- orthorhombic PbSnO2 (space group Pma2), +1% biaxial strain parallel to (001): LAK (remark: doubtful: the k-points may have missed a band edge, or a crossing of bands) computed bandgap energy 2.00 eV
- SnSiC2 (space group P63mc), -1.6% biaxial strain in the (0001) plane: HSE06@PBE computed bandgap energy 1.82 eV
- orthorhombic In3Al3AsSb5 (space group Pmm2), (001) biaxial strain, ε∥ = +2%, ε⊥ = 0: LDA (remark: doubtful: the gap is so narrow that the bands may be crossed or inverted) computed bandgap energy 0.05 eV
- tetragonal NaMgAs (space group P4/nmm), uniaxially strained by -0.5% along [100]: PBEsol+SOC computed bandgap energy 0.92 eV
- SrTiO3 (space group R3m): PBE+SOC computed bandgap energy 2.04 eV [expt.: SrTiO3 (Pm-3m): band gap = 3.2 eV (powder, photoelectrochemical photocurrent spectrum)]
- ZB InP: HSE06 computed bandgap energy 1.09 eV [expt.: band gap = 1.34 eV (zinc blende, 300 K)]
- cubic IrAg3N (space group Pm-3m): r²SCAN computed bandgap energy 0.00 eV
- β-Si3N4 (space group P63/m), +1.5% uniaxial strain along [0001], other dimensions held: HSE06@PBE computed bandgap energy 5.47 eV [expt.: unstrained Si3N4 (amorphous): band gap = 5.0 eV (approximate value)]
- Ga3AlN4 (space group P3m1), -0.8% uniaxial strain along [0001]: PBE0@PBE computed bandgap energy 4.39 eV [expt.: Al0.25Ga0.75N (alloy): optical gap = 4.2 eV (film, nanostructure, 10 K, approximate absorption edge, waveguide layer in GaN quantum dot heterostructure, photoluminescence excitation)]
- zinc-blende CdS (space group F-43m), +2% uniaxial strain along [111]: HSE06 computed bandgap energy 1.69 eV [expt.: unstrained CdS (sphalerite, F-43m): band gap = 2.4 eV]
- trigonal YLuAl2O6 (space group P-3m1): PBE0@PBE computed bandgap energy 6.18 eV
- trigonal Mo2SeTe3 (space group P3m1), at p = 2 GPa: PBE0@PBE computed bandgap energy 1.47 eV